Calculated properties

When GeSi2N4 (R3m) is calculated with GFN1-xTB (tight binding), the calculated smallest direct gap is 2.898 eV.

When 4H-silicon carbide (relaxed from P63mc polymorph 1) is calculated with PBE+D3(BJ), the volume is 10.3 Å³/atom. In the lab, SiC (R3m) shows a volume of 10.33 Å³/atom (diffraction).

We ran PBE on cubic silver tantalate (under biaxial strain of -3% in the (001) plane, other dimensions fixed) and found that its electron effective mass is 0.34 m_e.

When NaAuHg (P-6m2) is calculated with SevenNet-0 (machine-learned potential) (remark: without LO-TO splitting), the highest zone-center phonon is 125 cm-1.

When BaSnTi2O6 (Amm2) is calculated with r2SCAN (remark: doubtful), the hole mass (harmonic mean over directions) is 2.203 m_e.

When PdSe2 (Pa-3) (started as pyrite) is calculated with rVV10, the formation energy is -0.24 eV/atom.

When ordered Sn0.25Si0.75O2 (Cmmm) (-1.6% [001] uniaxial strain) is calculated with AM05, the calculated smallest direct gap is 3.675 eV.

We ran PET-OMAD-S (machine-learned potential) on LaAgPb5 (P4/mmm) (+1.5% biaxial strain in the (001) plane) and found that its volume is 29.2 Å³/atom.

We ran r2SCAN on FeSi-type RuGe (under 3 GPa pressure) and found that its melting point is 1695 K. Experiment gives RuGe (P213) at ambient pressure a melting point of 1783 K (differential thermal analysis).

When SrAl2TiO6 (P4/mmm) is calculated with LDA (remark: doubtful: it includes the strain energy of another functional's geometry), the formation energy is -3.17 eV/atom.

We ran PBE on Nb9Os4Fe2 (Cmm2) and found that its formation energy is -0.16 eV/atom.

When tantalum pentoxide (Cmmm) (under biaxial strain of +1.6% in the (001) plane) is calculated with LDA (remark: doubtful), the electron effective mass is 0.39 m_e.

We ran PBEsol on ordered Cd0.25Zn0.75Te (P3m1) (under biaxial strain of -2.4% in the (0001) plane) (remark: doubtful) and found that its mean electronic relative permittivity is 9.025 and its long-wavelength refractive index (mean over directions) is 3.004.

We ran PET-MAD-S 1.6 (machine-learned potential) on Ga2InN3 (P-3m1) and found that its formation energy is -0.06 eV/atom.

When WMo3S4Se4 (P3m1) is calculated with r²SCAN+D3(BJ), the hole mass (harmonic mean over directions) is 0.945 m_e.

When cubic silver oxide is calculated with PBE (remark: doubtful: so small a gap may close between the k-points), the calculated band gap is 0.04 eV. Experiment gives it a band gap of 1.46 eV.

When ordered Si0.25Ge0.75O2 (C2) (under uniaxial strain of +3% in the [100] direction, other dimensions fixed) is calculated with PBEsol, the energy relative to the unstrained cell is 1.601 meV/atom and the uniaxial stress, positive in tension is 1.177 GPa.

When NaLi2CuO2 (I4mm) (under biaxial strain of +1.5% in the (001) plane) is calculated with PBEsol, the volume is 11.8 Å³/atom.

We ran PBE on Al3InP2As2 (Fmm2) and found that its lattice constant a is 8.082 Å, its lattice constant b is 8.108 Å, its lattice constant c is 11.44 Å, its density is 3.613 g/cm³ and its mean distance to the nearest neighbour is 2.439 Å.

We ran PBEsol on ScAlO3 (Cm) (+1.5% biaxial strain in the (100) plane) and found that its lattice constant a is 12.30 Å, its lattice constant b is 3.156 Å, its lattice constant c is 6.002 Å, its density is 3.542 g/cm³, its mean distance to the nearest neighbour is 1.871 Å and its shortest distance from Al to its first shell of neighbours is 1.820 Å. Experimentally, unstrained ScAlO3 (perovskite, Pnma) has a density of 4.28 g/cm³.

We ran PBE on GeWO5 (I4mm) (under 2 GPa pressure) and found that its lattice constant a is 5.092 Å, its lattice constant c is 8.801 Å, its density is 4.897 g/cm³, its mean distance to the nearest neighbour is 1.814 Å, its shortest distance from O to its first shell of neighbours is 1.800 Å and its longest distance from O to its first shell of neighbours is 1.865 Å.

We ran PET-OMAD-S (machine-learned potential) on Hf3Al3C5 (P63/mmc) and found that its formation energy is -0.62 eV/atom.

We ran LDA on Mo2STe3 (P3m1) and found that its calculated band gap is 0.23 eV.

When alpha-aluminum fluoride (R-3c) (under 8 GPa pressure) is calculated with LDA (VWN), the calculated smallest direct gap is 8.164 eV. When AlF3 (R-3c) at ambient pressure is measured, the band gap is 11.0 eV (approximate value).

We ran LDA on silver thioarsenite (C2/c) (under uniaxial strain of -3% in the [001] direction, other dimensions fixed) and found that its electron effective mass is 0.44 m_e.

When Ta3AlC2 (P63/mmc) (+2% biaxial strain in the (0001) plane, other dimensions held) is calculated with r2SCAN, the calculated band gap is 0.00 eV.

When alpha-lithium nitride is calculated with SevenNet-0 (machine-learned potential), the volume is 11.2 Å³/atom. Measurements on it find a volume of 11.36 Å³/atom (diffraction).

We ran RPBE on PdNiAg2 (Pmmm) (under biaxial strain of +0.8% in the (010) plane) and found that its volume is 16.1 Å³/atom.

We ran rev-vdW-DF2 on ordered RuCl1.5Br1.5 (Amm2) (under uniaxial strain of +3% in the [100] direction, other dimensions fixed) and found that its density of states within about 0.2 eV of the Fermi level is 0.803 states/eV per atom, its energy relative to the unstrained cell is 6.026 meV/atom and its uniaxial stress, positive in tension is 2.685 GPa.

When SnGeSi2N4 (I-4) is calculated with PET-OMat-S (machine-learned potential), the formation energy is -0.27 eV/atom.

We ran HSE06@PBE on a two-dimensional structure of HfSn3Se6S2 and found that its calculated band gap is 0.94 eV.

When Pb3Si (R3m) is calculated with PBE, the density of states within about 0.2 eV of the Fermi level is 0.297 states/eV per atom.